Simulation summary

DFT (LDA) gives Sc5InN6 (space group C2/m, no. 12) an electron effective mass of 0.43 electron masses.

PBE+D3(BJ) gives the V_W^0 defect (site 2 of 2) in W2Mo2Se7Te (space group P3m1, no. 156) (36-atom cell) a mean outward shift of the defect site's first shell of neighbours of -0.010 Å and a largest shift of a host atom of 0.059 Å.

DFT-PBEsol predicts that the (010) surface of TaW3 (space group Cmmm) (9.0 Å film) has a work function of 4.9 eV.

DFT-PBEsol gives a (100)-oriented surface of CaFe2P2 (space group I4/mmm, no. 139) (7.6 Å film) a mean distance to the nearest neighbour of 2.309 Å, a distance between the film's outermost nuclei of 5.804 Å and a shortest distance between two atoms of 2.128 Å.

DFT (LDA) predicts that the (001) surface of rock-salt NaCl (space group Fm-3m) (8.4 Å film) has an electron affinity of 1.3 eV. Experimentally, NaCl (Fm-3m) has an electron affinity of 0.5 eV.

DFT (LDA) gives the V_N^0 defect (next to 2 Ge and 1 Si) in GeSiN2O (space group Cm, no. 8) (30-atom cell) a theoretical widest gap near the Fermi level of 1.433 eV and a theoretical gap between filled and empty levels of 0.135 eV.

DFT (r2SCAN) predicts that a freestanding sheet of SnBiSbTe4 (space group R3m, no. 160) (2 layers) (remark: doubtful) has an ionization energy of 4.9 eV.

PBE+D3(BJ) gives Bi substituting for Te (3-fold site) in rhombohedral Sb2Te3 (space group R-3m) (under +3% of biaxial strain in the (0001) plane, 4.76% Bi) a lattice constant a of 4.402 Å, a lattice constant c of 29.11 Å, a mean distance from the doped site to its 3 nearest neighbours of 3.081 Å and a change in volume per atom of 0.736 %.

DFT (r2SCAN) gives the Os_i^0 defect in CsOs2O6 (space group I41/amd, no. 141) (36-atom cell, from the pure elements) (remark: doubtful) a formation energy of 3.6 eV.

BLYP+D3(BJ) gives ilmenite-type MgSnO3 (space group R-3) a theoretical smallest direct gap of 2.725 eV.

SevenNet-l3i5 (machine-learned potential) gives zinc-blende TiC a volume of 13 Å³ per atom. When TiC (Fm-3m) is measured, the volume is 10.13 Å³/atom (diffraction).

DFT-PBEsol gives Cr substituting for Mn in MnS2 (space group Fd-3m) (25% Cr) a lattice constant a of 9.344 Å, a mean distance from the doped site to its 6 nearest neighbours of 2.327 Å and a change in volume per atom of -0.958 %.